Simulation summary

Compound	Space group	System	Method	Remark	Result	experimental value
GdAuF6	#148	-	SevenNet-l3i5 (machine-learned potential)	doubtful: it relaxed to a cell whose proportions differ from the given one's by over 8%	V/N 17 Å³ per atom	-
Mg5ZnS2Se2Te2	P1	-	r2SCAN meta-GGA	without LO-TO splitting	maximum zone-center phonon frequency (no LO-TO splitting) 337 cm^-1	-
KNbSe3	R-3	-	GGA-PBEsol	doubtful	static dielectric constant ε0 16	-
La4Lu3ScO12	#2	-	r2SCAN meta-GGA	-	ω_max(Γ) of the simulation cell 647.3 cm^-1; energy relative to the composition-weighted average of LaLuO3 and LaScO3 in their Pnma forms 5.847 meV atom⁻¹	-
Ti2CrFe	#225	-	v2-sregTM	-	magnetic moment 0.4 μB/atom	-
MgZnSe2	#115	-	DD-RSH-CAM	-	calculated band gap Eg 3.4 eV	-
CdAlAsS	#160	-	MACE-MPA-0+D3(BJ) (machine-learned potential)	-	enthalpy of formation -0.6 eV/atom	-
SnNb2O6 (tin niobate)	#15	-1.2% [100] uniaxial strain	r2SCAN meta-GGA	-	largest O–ligand distance in the first coordination shell 2.211 Å; average Poisson strain 0.304 %	-
Ag2PS3 (silver hexathiohypodiphosphate)	#44	-	MACE-MPA-0 (machine-learned potential)	-	enthalpy of formation -0.1 eV/atom	-
RhAsSe	P213	+1.5% biaxial strain in the (111) plane	r2SCAN meta-GGA	without LO-TO splitting	maximum zone-center phonon frequency (no LO-TO splitting) 269 cm^-1	-
Ba2SiO4 (dibarium silicate)	#70	-	r2SCAN meta-GGA	-	lowest zone-center optical phonon frequency (negative if imaginary) 31.61 cm^-1	-
NdIr2	Fd-3m	-	r2SCAN meta-GGA	-	magnetic moment 1.0 μB/atom	saturation moment per atom = 0.533 μB (MgCu2 type, 0 K)
Ge4SSe3	R-3m	-	r2SCAN meta-GGA	-	enthalpy of formation -0.1 eV/atom	-
MgTe (magnesium telluride)	#136	at 0.5 gigapascals	DFT-LDA	-	V/N 33 Å³ per atom	MgTe (P63mc) at ambient pressure: volume = 32.42 Å³/atom (diffraction)
Cu2ZnSnS3Se	P1	-	r2SCANh	-	calculated minimum vertical band gap 1.020 eV	-
Ca4AsPO	#107	-	HSE06 hybrid DFT	-	average electron effective mass 0.30 m₀	-
Rb2Li2TeSe	#74	+2% [001] uniaxial strain	mBEEF	-	V/N 30 Å³ per atom	-
Mo2IrSi3	P4/mmm	+1% biaxial strain in the (110) plane	r2SCAN meta-GGA	-	average DOS within approximately ±0.2 eV of the Fermi level 0.599 states/eV per atom; strain energy per atom 2.758 meV atom⁻¹; average in-plane stress (tensile positive) 3.139 GPa	-
Ga4B3P7	#160	-	B3PW91	-	calculated band gap Eg 1.9 eV	-
Zn5STe4	R3m	+1.12% shear strain between [11-20] and [0001]	r2SCAN meta-GGA	without LO-TO splitting	maximum zone-center phonon frequency (no LO-TO splitting) 306 cm^-1	-
ZnSc2InN	#123	-	GGA-PBEsol	-	lowest zone-center optical phonon frequency (negative if imaginary) 52.86 cm^-1; 300 K lattice-scattering resistivity in the basal plane 32.39 μΩ cm; phonon-induced electrical resistivity in the c direction at room temperature 45.96 μΩ cm; EPC constant λ 0.335; electron mean free path (EMFP) at room temperature 6.422 nm	-
CsZn4BiAs2	#123	+2% [001] uniaxial strain	HSE06 hybrid DFT	doubtful	calculated minimum vertical band gap 0.232 eV	-
ZrPtNi4	#216	at 2.5 gigapascals	r2SCAN+rVV10	-	calculated band gap Eg 0.0 eV	-
BeZn3TeS3	#160	-	r2SCAN meta-GGA	without LO-TO splitting	maximum zone-center phonon frequency (no LO-TO splitting) 497 cm^-1	-